{"formula": "titanium(IV) selenide", "sg": "No. 186", "case": "-3% (0001) biaxial strain, out-of-plane dimension fixed", "xc": "HSE06+D3(BJ)", "calculated band gap [eV]": 0.00, "observed": "unstrained TiSe2 (1T, normal state (1x1x1), P-3m1): band gap 0.07 eV (300 K, earlier equilibrium experiments)"}
{"formula": "LiF2H", "sg": "No. 166", "xc": "HSE06@PBE", "calculated band gap [eV]": 10.53}
{"formula": "LiAgCu4Ga2S8", "sg": "Amm2", "case": "at 15 GPa", "xc": "r²SCAN", "calculated band gap [eV]": 0.00}
{"formula": "Sc5Sb4S", "sg": "I4/m", "xc": "HSE", "calculated band gap [eV]": 0.00}
{"formula": "Cd5Hg3S8", "sg": "No. 156", "case": "+1.6% (11-20) biaxial strain, out-of-plane dimension fixed", "xc": "GGA-PBEsol", "calculated band gap [eV]": 0.16}
{"formula": "indium pyrosilicate", "sg": "No. 11", "xc": "optB88-vdW", "calculated band gap [eV]": 2.29}
{"formula": "InGaTeS5", "sg": "P1", "xc": "HSE", "calculated band gap [eV]": 2.64}
{"formula": "PdNiPtSi2", "sg": "No. 26", "case": "under biaxial strain of -1.2% in the (100) plane", "xc": "HSE", "calculated band gap [eV]": 0.00}
{"formula": "ScAgSe2", "sg": "No. 156", "xc": "evGW@r²SCAN", "calculated band gap [eV]": 2.91}
{"formula": "InGa6As6Sb", "sg": "No. 160", "case": "under an applied pressure of 4 GPa", "xc": "r²SCAN", "calculated band gap [eV]": 0.25}
{"formula": "Pt8SeS7", "sg": "No. 1", "case": "under uniaxial strain of -0.8% in the [010] direction", "xc": "HSE", "calculated band gap [eV]": 1.18}
{"formula": "K2NiF4-type Sr2FeO4", "case": "90° magnetic spiral", "xc": "LDA", "calculated band gap [eV]": 0.00}
{"formula": "KPbGeO3F", "sg": "P-6m2", "xc": "r²SCAN", "calculated band gap [eV]": 3.09}
{"formula": "Na2ZnBr4", "sg": "No. 65", "case": "under biaxial strain of -1% in the (001) plane", "xc": "MGGAC", "calculated band gap [eV]": 4.52}
{"formula": "CoPt", "sg": "No. 62", "xc": "HSE", "calculated band gap [eV]": 0.00, "observed": "CoPt (phase not stated): band gap 0 eV (metallic, no gap)"}
{"formula": "Zn3Hg3S4Te2", "sg": "No. 156", "xc": "HSE", "calculated band gap [eV]": 0.00}
{"formula": "AlB2N2P", "sg": "No. 156", "xc": "BLYP", "calculated band gap [eV]": 1.30}
{"formula": "AgPd2Zn", "sg": "No. 225", "case": "input structure in space group I4/mmm", "xc": "HSE", "calculated band gap [eV]": 0.00}
{"formula": "Ti6Bi2O", "sg": "No. 12", "xc": "GGA-PBEsol", "calculated band gap [eV]": 0.00}
{"formula": "Fe2CoNiGe8", "sg": "Immm", "case": "+1.6% biaxial strain in the (010) plane, other dimensions held", "xc": "PBEsol+DMFT", "calculated band gap [eV]": 0.00}
{"formula": "ZnTe", "sg": "P-3m1", "xc": "HSE06+D3(BJ)", "calculated band gap [eV]": 1.77, "observed": "ZnTe (F-43m): band gap 2.26 eV (298 K)"}
{"formula": "HfSnO4", "sg": "P4/nmm", "xc": "GGA-PBEsol", "calculated band gap [eV]": 1.17}
{"formula": "U2Fe3Si", "sg": "No. 194", "xc": "HSE", "calculated band gap [eV]": 0.00}
{"formula": "delta-AuSn", "case": "+2% (0001) biaxial strain, out-of-plane dimension fixed", "xc": "AM05", "calculated band gap [eV]": 0.00, "observed": "unstrained AuSn (B8_1, P63/mmc): band gap 0 eV (a metal, no gap)"}